Calculated properties

Ni2CoFe in Fm-3m
functional: DFT-PBE
magnetic moment: 1.47 Bohr magnetons per atom

rutile-type MgF2, biaxial ε∥ = -2%, (001) plane
functional: DFT-PBEsol
calculated E_gap: 6.87 eV
experimental value: unstrained MgF2 (P42/mnm): band gap 12.0 eV

Nb3Ta2C5 in Immm, uniaxial [100] strain of -1.5%
functional: DFT-PBE
D(E) averaged from about 0.2 eV below to about 0.2 eV above EF: 0.334 states/eV per atom

zincblende GaSb in F-43m
functional: DFT-PBE
mean atomic volume: 30.0 Å^3/atom

SnSiGe2 in P3m1, +1.6% biaxial strain in the (0001) plane
functional: GFN1-xTB (tight binding)
mean atomic volume: 26.0 Å^3/atom

rocksalt InP in Fm-3m
functional: DFT-PBEsol
mean atomic volume: 20.3 Å^3/atom
experimental value: InP (F-43m): volume 25.27 Å³/atom (diffraction)

NbVO4 in Cmmm
functional: DFT (LDA)
magnetic moment: 0.29 Bohr magnetons per atom

SnMo2TiS8 in C2/m
functional: DFT-PBEsol
D(E) averaged from about 0.4 eV below to about 0.4 eV above EF: 0.466 states/eV per atom
G_VRH: 30.08 GPa
Young's modulus (Voigt–Reuss–Hill average): 73.99 GPa

Al6CuNi3Co2 in Cm
functional: PET-OMat-S (machine-learned potential)
min. optical phonon freq. at Γ (imag. as negative): 106.7 cm-1

Sn2HfSiO8 in Pmmm, biaxial ε∥ = -2%, (001) plane
functional: SevenNet-0 (machine-learned potential)
mean atomic volume: 11.1 Å^3/atom

Al8P3As5 in Pm, -2.4% uniaxial strain along [001]
functional: GFN1-xTB (tight binding)
mean atomic volume: 21.3 Å^3/atom

TiZrO4 in I-4m2, biaxial ε∥ = +2%, (001) plane
functional: PBEsol+D3(BJ)-ATM
min. optical phonon freq. at Γ (imag. as negative): -200.8 cm-1
⟨ε∞⟩: 5.622
n_avg (long-wavelength limit, mean over directions): 2.371
refractive index difference ne − no: -0.143
experimental value: TiZrO4 (Pbcn): refractive index 2.2 (film, at 500 nm)

AlGa2InS6 in R3
functional: GW (G0W0 from PBE)
calculated lowest direct band-gap energy E_dir: 2.273 eV

NbFeBa2O6 in P4/mmm, biaxial ε∥ = +1.5%, (001) plane
functional: DFT-PBE
unit cell dimension a: 4.100 Å
lattice parameter c: 8.335 Å
crystal density: 6.155 g/cm^3
average distance from each atom to its closest neighbor: 2.175 Å
minimum first-shell distance around Nb: 1.961 Å
longest Nb bond length in the first coordination shell: 2.050 Å

TiMo in Cmmm
functional: DFT-PBEsol
mean atomic volume: 15.4 Å^3/atom

InAlCO in P3m1, +1.2% biaxial strain in the (0001) plane
functional: DFT-PBEsol
strain perpendicular to the (0001) plane: -1.031 %